formula, symmetry, case, theory, remark, result, expt.
Ga5Hf4Zn2, "P2/m, no. 10", -, DFT-HSE06, -, calculated energy band gap 0.00 eV, -
InAlSb2, P3m1, -, evGW0@r2SCAN, -, calculated smallest valence-to-conduction band gap at the same k-point 1.286 eV, -
AsMnS4, "C2/m, no. 12", 120° spin spiral, DFT-HSE06, -, calculated energy band gap 0.00 eV, -
As2Ba2MnNNi, "P1, no. 1", parallel spin alignment, optB86b-vdW, -, density of states within about 0.4 eV of the Fermi energy 0.499 states/eV per atom; spin polarization around the Fermi energy 7.35 %; maximum local spin moment 1.527 μB, -
Al3Ni2Ru, "P-3m1, no. 164", under biaxial strain of +0.75% in the (11-20) plane, HSEsol, -, density of states within about 0.2 eV of the Fermi energy 0.344 states/eV per atom; total energy per atom referenced to zero strain 1.495 meV atom⁻¹; mean biaxial stress (tension positive) 2.522 GPa, -
fluorite-type magnesium fluoride, "Fm-3m, no. 225", -, DD-r2SCANH, -, calculated smallest valence-to-conduction band gap at the same k-point 13.16 eV, "MgF2 (P42/mnm): optical gap = 11.8 eV (single crystal, approximate one-photon absorption edge)"
Fe14AlSn, Cmmm, +1% biaxial strain in the (010) plane, DFT-HSE06, -, total magnetic moment per atom 2.36 Bohr magnetons per atom, -
TlSeO2F, P21/m, -, DFT (LDA), doubtful: it includes the strain energy of another functional's geometry, formation energy from the elements -1.28 eV/atom, -
MnNbS4, P2/m, -, HSE06+D3(BJ), doubtful: it includes the strain energy of another functional's geometry, formation energy from the elements -0.91 eV/atom, -
chalcopyrite cadmium silicon arsenide, -, -, DFT-r2SCAN, -, elastic stiffness c33 88.63 GPa; elastic stiffness c44 47.57 GPa; Poisson's ratio (Hill) 0.283; polycrystalline longitudinal elastic wave velocity v_l 4.771 km/s; polycrystalline shear wave velocity 2.626 km/s; Debye characteristic temperature from elastic data 302.3 K, -
BaO3Sb, "C2/m, no. 12", "uniaxial [001] strain of +2.25%, laterally clamped", DFT-HSE06, doubtful, electron effective mass m* 0.27 m_0, -
Na2NiO4Pd, "P2/m, no. 10", parallel spin alignment, DFT-PBEsol, -, average volume per atom 10.5 Å^3/atom, -
As2C3Ta5, "R-3m, no. 166", -, DFT-PBEsol, -, density of states within about 0.2 eV of the Fermi energy 0.382 states/eV per atom, -
C7H10O5, "P21, no. 4", 6 GPa, rVV10, -, electron effective mass m* 4.66 m_0, -
C18H8N4O2, "C2/m, no. 12", -, r2SCAN+D3(BJ), -, formation energy from the elements -0.07 eV/atom, -
AlGaSe4Zn, "I-4, no. 82", -, HSE06@PBE, -, calculated smallest valence-to-conduction band gap at the same k-point 2.873 eV, -
α-PbO2, Pbcn, -, MS2, doubtful: it includes the strain energy of another functional's geometry, formation energy from the elements -0.90 eV/atom, formation enthalpy = -0.9188 eV/atom (α (columbite type))
S3Sb4Se2, "C2/c, no. 15", -, PET-OMAD-S+D3(BJ) (machine-learned potential), -, average volume per atom 26.6 Å^3/atom, -
Pt3S8Sn, "C2/m, no. 12", under biaxial strain of -2.4% in the (100) plane, r2SCAN+rVV10, -, average volume per atom 19.8 Å^3/atom, -
YPO4, P6222, -, DFT-r2SCAN, -, electron effective mass m* 0.62 m_0, -
Al2Ru, "Fm-3m, no. 225", -, DFT (LDA), -, incompressibility 136 GPa, -
Se4Te2Ti3, "C2/m, no. 12", cell parameters taken from Hf3Se4Te2, OFR2, -, density of states within about 0.2 eV of the Fermi energy 0.387 states/eV per atom, -
NbPdNi2Si4, Pm, on the lattice of HfPdNi2Si4, DFT-PBEsol, -, reflectance R at λ = 589 nm 50.23 %; refractive index n (λ = 589 nm) 3.473; extinction coefficient k at 589 nm 2.811; refractive index n (λ = 193 nm) 1.846; extinction coefficient k at 193 nm 2.705, -
TiMnTe4, P-3m1, -1.5% biaxial strain in the (0001) plane, r2SCAN+rVV10, -, total magnetic moment per atom 0.53 Bohr magnetons per atom, -
Ta4CrW3N4, I4mm, "+3% biaxial strain in the (001) plane, other dimensions held", MACE-MPA-0 (machine-learned potential), -, total energy per atom referenced to zero strain 44.14 meV atom⁻¹; mean biaxial stress (tension positive) 17.96 GPa, -
ordered Hf0.75Zr0.25Sb0.5As0.5, "P-3m1, no. 164", "P-3m1 ordering, 20% unlike pairs", DFT-HSE06, -, calculated energy band gap 0.00 eV, -
As4Nb2Si4TaW, "I4mm, no. 107", -, DFT-r2SCAN, -, elastic stiffness c33 343.6 GPa; elastic stiffness c44 108.3 GPa; Poisson's ratio (Hill) 0.224; polycrystalline longitudinal elastic wave velocity v_l 6.220 km/s; polycrystalline shear wave velocity 3.711 km/s; Debye characteristic temperature from elastic data 486.0 K, -
Ga2La, "P6/mmm, no. 191", under biaxial strain of -3.6% in the (11-20) plane, PET-MAD-S 1.6 (machine-learned potential), -, average volume per atom 22.4 Å^3/atom, unstrained Ga2La (P6/mmm): volume = 23.71 Å³/atom (diffraction)
ZnIr2Ge, Fm-3m, -, optB88-vdW+SOC, -, calculated energy band gap 0.00 eV, -
MnPd5, "Amm2, no. 38", uniaxial strain ε = -0.75% along [100], DFT-PBEsol, doubtful: the result may have an error that comes from the set-up or the analysis, maximum local spin moment 3.905 μB, -
Cu2DyGa2, "I4/mmm, no. 139", -, PET-OMat-S (machine-learned potential), without LO-TO splitting, maximum zone-center phonon frequency (no LO-TO splitting) 229 cm⁻¹, -
HfNiSi2, "Pmn21, no. 31", cell parameters taken from NiPtSi2, DFT-r2SCAN, -, density of states within about 0.2 eV of the Fermi energy 0.281 states/eV per atom, -